{"compound": "KO8", "space_group": "I4mm", "method": "PBEsol", "density of states N(E) averaged over approximately E_F ± 0.2 eV [states/eV per atom]": 0.432}
{"compound": "WPd3Cu2", "space_group": "P4/mmm", "method": "rVV10", "density of states N(E) averaged over approximately E_F ± 0.2 eV [states/eV per atom]": 0.628}
{"compound": "CdAu2Sn", "space_group": "Pm", "system": "on the lattice of MgAu2Sn", "method": "rMS-RPBEl", "density of states N(E) averaged over approximately E_F ± 0.2 eV [states/eV per atom]": 0.311, "mean Fermi velocity ⟨v_F⟩ [10⁵ m/s]": 9.510}
{"compound": "TiIrAgGa", "space_group": "F-43m", "method": "HSE06", "density of states N(E) averaged over approximately E_F ± 0.2 eV [states/eV per atom]": 0.643, "mean Fermi velocity ⟨v_F⟩ [10⁵ m/s]": 3.910}
{"compound": "CdAg6Al", "space_group": "P-6m2", "method": "r2SCAN", "density of states N(E) averaged over approximately E_F ± 0.2 eV [states/eV per atom]": 0.320}
{"compound": "YGa2Si2", "space_group": "P-3m1", "method": "r2SCAN+rVV10", "density of states N(E) averaged over approximately E_F ± 0.2 eV [states/eV per atom]": 0.269}
{"compound": "BaLaPd2Ga2", "space_group": "P-3m1", "method": "SCAN+rVV10", "density of states N(E) averaged over approximately E_F ± 0.2 eV [states/eV per atom]": 0.722}
{"compound": "MgSc4Zr", "space_group": "P4/mmm", "method": "PBEsol", "density of states N(E) averaged over approximately E_F ± 0.2 eV [states/eV per atom]": 1.476, "shear modulus (VRH average) [GPa]": 30.75, "Hill-averaged Young's modulus [GPa]": 78.61, "elastic constant C11 [GPa]": 108.6, "elastic constant C12 [GPa]": 18.33, "elastic constant C13 [GPa]": 50.02}
{"compound": "Sr2AgMg", "space_group": "Amm2", "method": "LDA+U", "density of states N(E) averaged over approximately E_F ± 0.2 eV [states/eV per atom]": 0.708, "mean Fermi velocity ⟨v_F⟩ [10⁵ m/s]": 4.211}
{"compound": "Mg2YAs2", "space_group": "P-3m1", "method": "MS-PBEl", "density of states N(E) averaged over approximately E_F ± 0.2 eV [states/eV per atom]": 0.322}
{"compound": "ZrMo3Ge2", "space_group": "I4mm", "method": "PBEsol", "density of states N(E) averaged over approximately E_F ± 0.2 eV [states/eV per atom]": 0.711, "polarization-averaged intraband plasma energy [eV]": 2.926, "basal-plane Drude plasma energy ħω_p [eV]": 3.011, "bare c-axis plasma frequency ω_p,c [eV]": 2.749, "ρ_0λ averaged over transport directions [10⁻¹⁶ Ω m²]": 18.75, "basal-plane ρλ [10⁻¹⁶ Ω m²]": 18.32}
{"compound": "YScAs2", "space_group": "R-3m", "system": "on the lattice of YScSb2", "method": "LDA", "density of states N(E) averaged over approximately E_F ± 0.2 eV [states/eV per atom]": 0.131}
{"compound": "W2MoSi", "space_group": "P42/mmc", "method": "r2SCAN", "density of states N(E) averaged over approximately E_F ± 0.2 eV [states/eV per atom]": 0.430}
{"compound": "SrMgPtGe2", "space_group": "I-4m2", "method": "r2SCAN+SOC", "density of states N(E) averaged over approximately E_F ± 0.2 eV [states/eV per atom]": 0.319}
{"compound": "Nb3Al5", "space_group": "Pmmm", "method": "rev-vdW-DF2", "density of states N(E) averaged over approximately E_F ± 0.2 eV [states/eV per atom]": 0.546}
{"compound": "WC-type TaC", "method": "HSE06", "density of states N(E) averaged over approximately E_F ± 0.2 eV [states/eV per atom]": 0.659, "mean Fermi velocity ⟨v_F⟩ [10⁵ m/s]": 4.432}
{"compound": "La3YBi4", "space_group": "Cmmm", "system": "+4.5% shear strain between [100] and [001]", "method": "BEEF-vdW", "density of states N(E) averaged over approximately E_F ± 0.2 eV [states/eV per atom]": 0.128, "elastic strain energy [meV per atom]": 11.52, "shear stress τ [GPa]": 2.263}
{"compound": "TlGaPAs", "space_group": "R3m", "system": "on the lattice of InGaPAs", "method": "PBEsol", "density of states N(E) averaged over approximately E_F ± 0.2 eV [states/eV per atom]": 0.032}
{"compound": "Ba2MoCuN", "space_group": "P4/mmm", "method": "HSE06", "density of states N(E) averaged over approximately E_F ± 0.2 eV [states/eV per atom]": 0.257, "spin polarization P close to the Fermi level [%]": 16.89, "largest atomic spin magnetic moment [μ_B]": 1.964}
{"compound": "L21 ScCo2Sn", "system": "at 20 GPa", "method": "LDA", "density of states N(E) averaged over approximately E_F ± 0.2 eV [states/eV per atom]": 0.580, "mean Fermi velocity ⟨v_F⟩ [10⁵ m/s]": 3.108, "spin polarization P close to the Fermi level [%]": 24.82, "largest atomic spin magnetic moment [μ_B]": 0.500, "expt.": "ScCo2Sn (Fm-3m) at ambient pressure: ordered moment 0.55 μB (for Co, magnetization at 5 K)"}
{"compound": "YZr2N3", "space_group": "I4/mmm", "method": "MS-B86bl", "density of states N(E) averaged over approximately E_F ± 0.2 eV [states/eV per atom]": 0.263}
{"compound": "MoRu7", "space_group": "P-6m2", "method": "PBEsol", "density of states N(E) averaged over approximately E_F ± 0.2 eV [states/eV per atom]": 0.861, "shear modulus (VRH average) [GPa]": 193.0, "Hill-averaged Young's modulus [GPa]": 485.8, "elastic constant C11 [GPa]": 587.4, "elastic constant C12 [GPa]": 216.5, "elastic constant C13 [GPa]": 186.2}
{"compound": "BaAgCu", "space_group": "P-6m2", "method": "r2SCAN", "density of states N(E) averaged over approximately E_F ± 0.2 eV [states/eV per atom]": 0.415, "mean Fermi velocity ⟨v_F⟩ [10⁵ m/s]": 5.629, "polarization-averaged intraband plasma energy [eV]": 4.058, "basal-plane Drude plasma energy ħω_p [eV]": 4.391, "bare c-axis plasma frequency ω_p,c [eV]": 3.292, "ρ_0λ averaged over transport directions [10⁻¹⁶ Ω m²]": 21.76}
{"compound": "YSc2N", "space_group": "R-3m", "method": "MS-PBEl", "density of states N(E) averaged over approximately E_F ± 0.2 eV [states/eV per atom]": 1.169, "mean Fermi velocity ⟨v_F⟩ [10⁵ m/s]": 1.892}